[SevenNet-l3i5 (machine-learned potential)] InVSi2S2 in P4mm (remark: doubtful: it relaxed to a cell whose proportions differ from the given one's by over 8%; without LO-TO splitting): top optical phonon = 307 cm-1
[PET-MAD-S 1.6 (machine-learned potential)] V6AlSiC4 in P-6m2 (remark: without LO-TO splitting): top optical phonon = 683 cm-1
[PET-MAD-S 1.6+D3(BJ) (machine-learned potential)] PbSnPAs in R3m, lattice fixed to that of PbSnPSb (remark: without LO-TO splitting): top optical phonon = 354 cm-1
[MACE-MPA-0 (machine-learned potential)] WMoO6 in P4mm (remark: without LO-TO splitting): top optical phonon = 964 cm-1
[EAM (force field)] W4CoCu in R-3m (remark: doubtful: it relaxed to a cell whose proportions differ from the given one's by over 8%; without LO-TO splitting): top optical phonon = 260 cm-1
[PBE] hexagonal lithium iodide (remark: without LO-TO splitting): top optical phonon = 289 cm-1; vs experimental value: LiI (Fm-3m): highest zone-centre phonon 144 cm⁻¹ (film, far-infrared transmission)
[PBEsol] half-Heusler YNiBi in F-43m (remark: without LO-TO splitting): top optical phonon = 187 cm-1
[PET-OMat-S (machine-learned potential)] Sn2WTeS8 in Pmm2 (remark: without LO-TO splitting): top optical phonon = 518 cm-1
[PET-OMat-S (machine-learned potential)] Ga2TeS in R-3m (remark: without LO-TO splitting): top optical phonon = 142 cm-1
[PBEsol] HgZnSeTe in R3m, under biaxial strain of -2% in the (10-10) plane (remark: without LO-TO splitting): top optical phonon = 184 cm-1
[Stillinger-Weber (force field)] CdZn3S2Se2 in R3m (remark: without LO-TO splitting): top optical phonon = 448 cm-1
[PBEsol+D3] BPS4 (boron thiophosphate) in I222 (remark: without LO-TO splitting): top optical phonon = 742 cm-1